Computed values

Calculations on orthorhombic Al2NP [Pmn21, No. 31] (keeping the Ga2NP lattice) with rev-vdW-DF2 yield a computed energy band gap of 0.2 eV.

Calculations on trigonal Cd4Zn2S3Se3 [P3m1, No. 156] with DFT-HSE06 yield a computed energy band gap of 1.7 eV.

With HSE06+D3(BJ), we obtain for VS2 [R-3m] (+1.6% biaxial strain in the (0001) plane, other dimensions held) a computed energy band gap of 0.0 eV.

With DD-r²SCANH, we obtain for orthorhombic GaAl2BP4 [Amm2, No. 38] a computed energy band gap of 1.8 eV.

With B3PW91, we obtain for monoclinic ordered Al0.5Ga0.5As0.5Sb0.5 [Cc, No. 9] a computed energy band gap of 1.9 eV.

With DFT-PBEsol, we obtain for triclinic Zn2SiSeS3 [P1, No. 1] a computed energy band gap of 2.3 eV.

Calculations on rhombohedral GaAlB3N5 [R3m, No. 160] (under 20 GPa pressure) with DFT-HSE06 yield a computed energy band gap of 3.3 eV.

With DFT-HSE06, we obtain for CrO2 [Pa-3] a computed energy band gap of 0.0 eV.

Calculations on triclinic In2SnSe5 [P1, No. 1] with mBJ yield a computed energy band gap of 1.7 eV.

Calculations on Y2SeO5 [Aem2] (on the lattice of Bi2SeO5) with rVV10 yield a computed energy band gap of 3.5 eV.

With DFT-r2SCAN, we obtain for monoclinic Ba2MgIn3 [Cm, No. 8] (under 0.5 GPa pressure) a computed energy band gap of 0.0 eV.

With HISS, we obtain for tetragonal Lu5In [P4/mmm, No. 123] a computed energy band gap of 0.0 eV.

With DFT-HSE06, we obtain for trigonal Mg5ZnTe6 [P-31m, No. 162] (-2% axial strain in the [0001] direction) a computed energy band gap of 0.4 eV.

Calculations on tetragonal BeZn4Se5 [I-4m2, No. 119] with PBEsol0+SOC yield a computed energy band gap of 3.2 eV.

Calculations on infinite-layer CaCuO2 (-2% axial strain in the [100] direction) with rev-vdW-DF2 yield a computed energy band gap of 0.0 eV. Experiment gives unstrained CaCuO2 (P4/mmm) a band gap of 1.5 eV.

Calculations on GaAlAs2 [P3m1] (+1.5% biaxial strain in the (0001) plane, other dimensions held) with DFT-r2SCAN yield a computed energy band gap of 1.0 eV.

Calculations on rhombohedral ordered MgS0.5Se0.5 [R-3m, No. 166] with DFT-PBEsol yield a computed energy band gap of 1.9 eV.

With DFT-r2SCAN, we obtain for cubic ordered Mg0.75Hg0.25Te [P-43m, No. 215] a computed energy band gap of 1.6 eV.

With HSE12s, we obtain for SnCdZn6Se8 [P-42m] a computed energy band gap of 0.7 eV.

With DFT-HSE06, we obtain for rhombohedral ordered In0.375Ga0.625P0.25As0.75 [R3m, No. 160] a computed energy band gap of 0.7 eV.

Calculations on rock-salt ZnO with DSH yield a computed energy band gap of 3.4 eV. Measurements on ZnO (P63mc) find a band gap of 3.4 eV.

Calculations on trigonal Fe7Al2 [P-3m1, No. 164] (ε_biax = +3.6% in the (0001) plane, all other strains zero) with optB88-vdW yield a computed energy band gap of 0.0 eV.

Calculations on monoclinic Ba2AuIn3 [Cm, No. 8] (under biaxial strain of -3% in the (001) plane) with DFT-r2SCAN yield a computed energy band gap of 0.0 eV.

With DFT-HSE06, we obtain for monoclinic Fr2Rb2CuAg3Te4 [Cm, No. 8] a computed energy band gap of 1.2 eV.